DFT results

We ran WC on SnMgN2 in Cm, no. 8 (remark: doubtful: it includes the strain energy of another functional's geometry) and found that its E_f is -0.50 eV atom⁻¹.

We ran rVV10 on CoMnSi in Pnma, no. 62 (remark: doubtful: it includes the strain energy of another functional's geometry) and found that its E_f is -0.35 eV atom⁻¹.

When TiZrHfN in Cm, no. 8 (2/2 SL) is calculated with SevenNet-0 (machine-learned potential), the E_f is -0.99 eV atom⁻¹.

When K2LuLaF8 in P4/mmm, no. 123 (1/1 SL) is calculated with DFT-LDA, the E_f is -3.88 eV atom⁻¹.

We ran TM on Pt2AuIn in I4/mmm (remark: doubtful: it includes the strain energy of another functional's geometry) and found that its E_f is -0.33 eV atom⁻¹.

When ZnCdTi2O6 in R3 (2 + 2 superlattice) is calculated with r²SCAN, the E_f is -2.59 eV atom⁻¹.

When L12 AgPt3 in Pm-3m, no. 221 is calculated with r²SCAN, the E_f is 0.00 eV atom⁻¹.

When Zn2Ca3Sr3 in Pmmm, no. 47 (1/1 SL) is calculated with r²SCAN, the E_f is -0.09 eV atom⁻¹.

We ran HSE on Pt2IrMn in P4/mmm, no. 123 (remark: not the ground state; doubtful: it includes the strain energy of another functional's geometry) and found that its E_f is -0.38 eV atom⁻¹.

We ran PET-OMat-S (machine-learned potential) on InTlTi6N2 in P4/mmm, no. 123 (2/2 SL) and found that its E_f is -0.84 eV atom⁻¹.

When Al2AuAg in P-1, no. 2 (2/2 SL) is calculated with HSE, the E_f is -0.23 eV atom⁻¹.

We ran PET-MAD-S 1.6 (machine-learned potential) on AlZrHf in C2/m, no. 12 (2/2 SL) and found that its E_f is -0.27 eV atom⁻¹.

We ran GGA-PBEsol on MgCd3Se4 in R3m, no. 160 and found that its E_f is -0.72 eV atom⁻¹.

We ran AM05 on NiCoLa2 in P-3m1, no. 164 (1/1 SL) (remark: doubtful: it includes the strain energy of another functional's geometry) and found that its E_f is -0.10 eV atom⁻¹.

We ran r²SCAN on Bi2Cd2SrBaH2 in P4mm, no. 99 (1/1 SL) and found that its E_f is -0.60 eV atom⁻¹.

We ran PET-OMat-S (machine-learned potential) on AgInSeS in R-3m (2 + 2 superlattice) and found that its E_f is -0.34 eV atom⁻¹.

When Ir2FeMo in P4/mmm, no. 123 is calculated with MACE-MPA-0 (machine-learned potential), the E_f is -0.18 eV atom⁻¹.

When RuWO4 in Cmmm (1 + 1 superlattice) is calculated with SCAN, the E_f is -1.69 eV atom⁻¹.

When Al3CuRh2Pt2 in Pmm2, no. 25 (2/2 SL) is calculated with MACE-MPA-0 (machine-learned potential), the E_f is -0.85 eV atom⁻¹.

When full-Heusler Co2MnGe is calculated with PET-OMat-S (machine-learned potential), the E_f is -0.27 eV atom⁻¹. In the lab, it shows a formation enthalpy of -126.4 kJ/mol (powder, 298 K, high-temperature direct synthesis calorimetry).

When Ni3C in P6322 is calculated with r²SCAN, the E_f is 0.04 eV atom⁻¹. In experiments on Ni3C (R-3c), the formation enthalpy is 38.49 kJ/mol (298 K).

When TlAuSc2 in P4/mmm, no. 123 is calculated with RPA@r²SCAN, the E_f is -0.55 eV atom⁻¹.

When NaLiB2C2 in P-6m2 (4 + 4 superlattice) is calculated with GGA-PBEsol, the E_f is -0.21 eV atom⁻¹.

We ran LDA+SOC on Pt8CeLa in P4/nmm, no. 129 (2/2 SL) and found that its E_f is -0.47 eV atom⁻¹.

We ran PET-OMat-S (machine-learned potential) on Ir2VTa in P4/mmm, no. 123 (4/4 SL) and found that its E_f is -0.53 eV atom⁻¹.

We ran PET-OMAD-S (machine-learned potential) on Ga4P2SbAs in Pm, no. 6 (2/2 SL) and found that its E_f is -0.27 eV atom⁻¹.

We ran GGA-PBEsol on Ti2MoCo in P4/mmm and found that its E_f is -0.26 eV atom⁻¹.

We ran r²SCAN on Mn2TiB in Cmcm, no. 63 (remark: doubtful: it includes the strain energy of another functional's geometry) and found that its E_f is -0.34 eV atom⁻¹.

We ran r²SCAN on Al3Zr2 in Fdd2, no. 43 and found that its E_f is -0.58 eV atom⁻¹. When Al3Zr2 (Fdd2) is measured, the formation enthalpy is -298 kJ/mol (orthorhombic Al3Zr2 type (oF40), 298 K, solution calorimetry in liquid Al).

We ran DFT-LDA on InCuPt2 in I4/mmm, no. 139 (remark: doubtful: it includes the strain energy of another functional's geometry) and found that its E_f is -0.36 eV atom⁻¹.

When Co2Mn2TiZr in P-4m2, no. 115 (2/2 SL) is calculated with PET-OMat-S (machine-learned potential), the E_f is -0.28 eV atom⁻¹.

We ran r²SCAN on InAg3Mg2 in P-3m1, no. 164 and found that its E_f is -0.18 eV atom⁻¹.